DFT results

As measured, VRh (P4/mmm) has a volume of 13.58 Å³/atom (diffraction). At the MACE-MPA-0 (machine-learned potential) level, L10 VRh shows an atomic volume of 13.7 Å³ per atom.

According to hybrid DFT (HSE06), the (1 1 0) surface plane of Hf-Ta-Mo compound HfTa₅Mo₄ [P4/mmm] (slab thickness = 4.5 Å) (remark: doubtful) has an electronic density of states near the Fermi level (within about 0.2 eV) of 0.884 states/eV per atom.